Benchmark for Sr5As3H (P63/mcm)

### Lattice constant c
| source | value | notes |
|---|---|---|
| DFT-PBEsol | 6.996 Å | calculated |
| DFT-r2SCAN | 7.13 Å | calculated |
| measured | 7.302 Å | diffraction |

### Lattice constant a
| source | value | notes |
|---|---|---|
| DFT-r2SCAN | 8.967 Å | calculated |
| DFT-PBEsol | 8.891 Å | calculated |
| measured | 8.917 Å | diffraction |

### Volume
| source | value | notes |
|---|---|---|
| PET-OMAD-S (machine-learned potential) | 26.51 Å³/atom | calculated |
| DFT-PBEsol | 26.61 Å³/atom | calculated |
| r2SCAN+rVV10 | 27.07 Å³/atom | calculated |
| measured | 27.93 Å³/atom | diffraction |